First-principles data

formula	symmetry	system	theory	remark	result	measured
VMnB	Fmmm	in the NbMnB lattice	PBEsol	-	mean distance to the nearest neighbour 2.288 Å; mean distance from the V site to its 15 nearest neighbours 2.677 Å	-
Li2ZnO2	P2_1/c	-	PW91	doubtful: it includes the strain energy of another functional's geometry	formation energy -1.64 eV/atom	-
YLuSi2O7	C2	+1.6% uniaxial strain along [001], other dimensions held	TPSS	-	mean electron effective mass 0.47 m_e	-
TaW5Mo2	Pm	-	PBEsol	-	density of states within about 0.2 eV of the Fermi level 0.450 states/eV per atom	-
ordered Cd0.5Hg0.5Te	P4/mmm	-	r2SCAN	-	density of states within about 0.2 eV of the Fermi level 0.445 states/eV per atom; mean Fermi velocity 6.326 10⁵ m/s	-
CaMg2Sb2	P-3m1	in the CaMg2Bi2 lattice	HSE06@PBE	-	calculated smallest direct gap 1.833 eV	-
Sc2CoSiAs4	P-6m2	-	PET-OMat-S (machine-learned potential)	-	lowest optical phonon at the zone centre (negative if imaginary) -146.8 cm⁻¹	-
2H-SnS2	P-3m1	+0.5% uniaxial strain along [1-100]	GW (G0W0 from PBE)	-	calculated band gap 2.03 eV	unstrained SnS2 (hexagonal, P-3m1): band gap 2.3 eV
ZrAu4	Pnma	-	EAM (force field)	-	volume 18.8 Å³/atom	-
hcp Ag	-	ε_biax = -3.6% in the (0001) plane	PET-OMAD-S (machine-learned potential)	-	lowest optical phonon at the zone centre (negative if imaginary) 62.95 cm⁻¹	-
MnFe2	P-3m1	ε_biax = -3% in the (0001) plane	WC	-	net magnetic moment 1.60 μB/atom	-
ordered In0.5Ga0.5P	P3m1	-	PBEsol	-	calculated band gap 0.65 eV	In0.5Ga0.5P (phase not stated): band gap 1.8 eV
brookite (TiO2)	-	-	PBE	-	lowest optical phonon at the zone centre (negative if imaginary) 102.9 cm⁻¹	-
Cs2AgAlF6	Fm-3m	-	PBEsol	doubtful	hole mass (harmonic mean over directions) 5.963 m_e	-
Ge2OF5	C2/m	-	PBEsol	-	volume 11.3 Å³/atom	-
LuNi2B2C	I4/mmm	-	PBEsol	-	lattice constant a 3.429 Å; lattice constant c 10.48 Å; density 8.782 g/cm³; mean distance to the nearest neighbour 1.834 Å	a = 3.464, c = 10.631 Å (diffraction)
AlBP2	P-6m2	-	PBEsol+D3(BJ)	doubtful: it relaxed to a cell whose proportions differ from the given one's by over 8%	volume 17.1 Å³/atom	-
Cd4As2S	P3m1	ε_biax = -2% in the (0001) plane	PBEsol	-	lattice constant a 4.364 Å; lattice constant c 11.78 Å; density 5.396 g/cm³; mean distance to the nearest neighbour 2.502 Å; shortest distance from As to its first shell of neighbours 2.464 Å; longest distance from As to its first shell of neighbours 2.892 Å	-
Hf2VCN2	P3m1	in the Ti2VCN2 lattice	PBE	-	density of states within about 0.2 eV of the Fermi level 0.341 states/eV per atom; Drude plasma energy (mean over directions) 5.460 eV; Drude plasma energy (in the basal plane) 5.519 eV; Drude plasma energy (along c) 5.342 eV; resistivity times mean free path, ρλ (mean over directions) 9.883 10⁻¹⁶ Ω m²; resistivity times mean free path, ρλ (in the basal plane) 9.183 10⁻¹⁶ Ω m²	-
SiO2	P6222	-1% biaxial strain in the (11-20) plane	PBE	-	energy relative to the unstrained cell 1.895 meV/atom; mean in-plane stress, positive in tension -2.009 GPa	-
HfZr4TiN6	Cm	-3.6% biaxial strain in the (100) plane, other dimensions held	PBE	-	mean distance to the nearest neighbour 2.173 Å; shortest distance from Zr to its first shell of neighbours 2.176 Å; longest distance from Zr to its first shell of neighbours 2.315 Å	-
Rb3NbO8	I-42m	-	PBE	-	mean electron effective mass 2.26 m_e	-
GeSi2O6	C2	ε_biax = +1.6% in the (100) plane	PET-OMAD-S (machine-learned potential)	-	volume 13.4 Å³/atom	-
wurtzite GaN	P6_3mc	-	PBE+D3(BJ)	-	formation energy -0.49 eV/atom	formation enthalpy -160 kJ/mol (298 K, thermochemical tables)